Computed values

According to HSE06, Y5NbMo2O16 in P2/c (temperature: 300) has a lattice thermal conductivity in its best direction at 300 K by the Boltzmann equation in HSE06 of 2.45 W/(m K), a mean lattice thermal conductivity with one isotope of each element at 300 K by the Boltzmann equation in HSE06 of 1.95 W/(m K), a share of the heat-carrying phonons' scattering that is by four-phonon collisions at 300 K by the Boltzmann equation in HSE06 of 7.0 %, a free path beyond which half of the heat is carried at 300 K by the Boltzmann equation in HSE06 of 7.0 nm, a lattice thermal conductivity along a at 300 K by the Boltzmann equation in HSE06 of 2.03 W/(m K) and a lattice thermal conductivity along b at 300 K by the Boltzmann equation in HSE06 of 1.62 W/(m K). At the r²SCAN level, DyNi4B in P6/mmm shows a volume of 12 Å³ per atom. According to r2SCAN+rVV10, the (301) face of selenium(IV) oxide in P41212 has a surface energy of 0.3 J/m². At the r²SCAN level, LaSb2O in Pmn21 shows a density of 6.32 g/cm³, an energy above competing phases of 121 meV/atom, a cohesive energy of 4.70 eV/atom and a states at Fermi level of 0.31 per eV per atom. At the PET-MAD, harmonic, on a structure that the potential relaxed and DFT didn't level, Li2TiS3 in R-3 shows a lowest optical phonon at Γ (negative if imaginary) by a learned potential of 87 cm⁻¹, a highest phonon at Γ without the LO shift by a learned potential of 429 cm⁻¹, a lowest phonon among the waves that double the cell (negative if imaginary) by a learned potential of 10 cm⁻¹, a most imaginary phonon (negative, or 0 if there is none) by a learned potential of 0 cm⁻¹, a top of the phonon spectrum by a learned potential of 440 cm⁻¹ and a mean phonon frequency by a learned potential of 233 cm⁻¹. According to G0W0@r2SCAN, gallium(III) nitride in I432 has a least direct gap by G0W0 from r2SCAN of 2.98 eV and an excess of the least direct gap over the band gap by G0W0 from r2SCAN of 0.00 eV. Experiment gives GaN (P63mc) a band gap of 3.42 eV (direct). According to r2SCANh, Bi2ZnO4 in P4/ncc has a magnetic moment of 0.0 μB per atom. At the r2SCAN, with independent particles level, LiLa3Se4 in I4/mmm (gap: HSE06, wavelength: 248, period: 100, width: 30, height: 150) shows a film's refractive index n at 248 nm of 2.75 and a film's extinction coefficient k at 248 nm of 1.44. According to r²SCAN, Ba4TiTa3O12 in P4/mmm has a formation energy of -3.2 eV per atom. According to r²SCAN, KIrTe2 in R-3m has a magnetic moment of 0.0 μB per atom. At the a fit to the RPA's screening (on r2SCAN's bands) level, LiSc2F7 in I-4m2 shows an inverse range of the screening of 1.38 Å⁻¹. At the r2SCANh level, Mg3CdZn4Si6As12S2 in R3 shows a calculated band gap of 2.2 eV. At the r²SCAN level, the (201) face of Mg5PdSi in P4/mmm shows a surface energy of 0.9 J/m². According to GGA-PBEsol, Fe3CoSi4 in P3 has a density of 6.59 g/cm³, an energy above competing phases of 9 meV/atom and a states at Fermi level of 0.53 per eV per atom. According to self-consistent phonons (a learned potential corrected by r2SCAN+rVV10, on DFT's structure as the potential relaxed it when warm), Li2Zr2Rh2TlSb in I-42d (temperature: 300) has a lowest static frequency in the superlattice at 300 K by SCPH in a potential corrected to r2SCAN of 62 cm⁻¹, a static frequency of the softest mode that doubles the cell at 300 K by SCPH in a potential corrected to r2SCAN of 62 cm⁻¹, a static frequency of the lowest optical mode at Γ at 300 K by SCPH in a potential corrected to r2SCAN of 81 cm⁻¹, a static frequency of the lowest optical mode at Γ, if it's polar, at 300 K by SCPH in a potential corrected to r2SCAN of 81 cm⁻¹, an anharmonicity σ at 300 K by SCPH in a potential corrected to r2SCAN+rVV10 of 0.16 and a volume at 300 K by SCPH in a potential corrected to r2SCAN of 16.86 Å³ per atom. At the r²SCAN level, Zr2MoCo2 in Immm shows a bulk modulus of 172 GPa. At the r2SCAN, from the optical spectrum level, Ga9ON7 in P3m1 shows a plasma energy of the free electrons of 2.45 eV. At the r2SCAN, with independent particles level, Ti3W2ReSi12 in P6422 shows a film's extinction coefficient k at 365 nm of 2.46 and a film's refractive index n at 365 nm of 4.01. At the r²SCAN level, the (210) face of molybdenum monoboride in Pnma shows a work function of 4.8 eV. According to r²SCAN, MgGeSe3 in C2/m has a formation energy of -0.7 eV per atom. According to r²SCAN, Cu2CdSiSe3S in Cm has a shear modulus of 27 GPa and a Young's modulus of 72 GPa. At the r2SCAN+U level, FeInF5 in C2/c shows a volume of 14 Å³ per atom. At the GGA-PBEsol level, LaIr2CdBi2 in P-4m2 shows a formation energy of -0.2 eV per atom. At the r²SCAN level, LiRu7Rh4 in P3m1 (spin-orbit: if heavy) shows a phonon-limited resistivity at 300 K along the best direction in r2SCAN, with any correction for spin-orbit coupling of 9.29 μΩ cm, a ratio of the highest to the lowest resistivity by direction in r2SCAN, with any correction for spin-orbit coupling of 8.88, a phonon-limited resistivity at 77 K by Ziman's formula in r2SCAN, with any correction for spin-orbit coupling of 1.55 μΩ cm, a rise of the phonon-limited resistivity with temperature at 300 K in r2SCAN, with any correction for spin-orbit coupling of 0.377 % per K, a Drude lifetime of the electrons at 300 K in r2SCAN, with any correction for spin-orbit coupling of 9.0 fs and a plasma energy in r2SCAN, with any correction for spin-orbit coupling of 6.41 eV. At the r2SCAN+U level, Pt2VO6 in C2/m (remark: the magnetic order is undecided) shows a magnetic moment of 0.0 μB per atom. At the r²SCAN level, MnNiAs in Pnma shows a density of 7.53 g/cm³, an energy above competing phases of 17 meV/atom, a cohesive energy of 3.98 eV/atom and a states at Fermi level of 0.24 per eV per atom. According to HSE06, SnTa2O6 in Pbcn has a volume of 13 Å³ per atom. Experiment gives SnTa2O6 (Cc) a volume of 12.85 Å³/atom (diffraction). At the r²SCAN level, Si3As2O9 in P-62c shows a formation energy of -2.3 eV per atom. At the r²SCAN level, Sm2BiTe in R-3m (remark: 4f moments left out) shows a magnetic moment of 0.0 μB per atom. According to G0W0 with spin-orbit coupling, TlLaO3 in P63cm has a calculated band gap of 2.6 eV. According to r²SCAN, spinel dilithium tetrachlorozincate has a volume of 20 Å³ per atom. Measurements on Li2ZnCl4 (Fd-3m) find a volume of 19.77 Å³/atom (diffraction). At the r2SCAN+rVV10 level, CaSn4Te5 in I4/m (temperature: 300) shows a lattice thermal conductivity in its best direction at 300 K by the Boltzmann equation in r2SCAN of 1.78 W/(m K), a mean lattice thermal conductivity with one isotope of each element at 300 K by the Boltzmann equation in r2SCAN of 1.39 W/(m K), a share of the heat-carrying phonons' scattering that is by four-phonon collisions at 300 K by the Boltzmann equation in r2SCAN of 27.8 %, a free path beyond which half of the heat is carried at 300 K by the Boltzmann equation in r2SCAN of 3.9 nm, a lattice thermal conductivity along a at 300 K by the Boltzmann equation in r2SCAN of 1.18 W/(m K) and a lattice thermal conductivity along b at 300 K by the Boltzmann equation in r2SCAN of 1.18 W/(m K).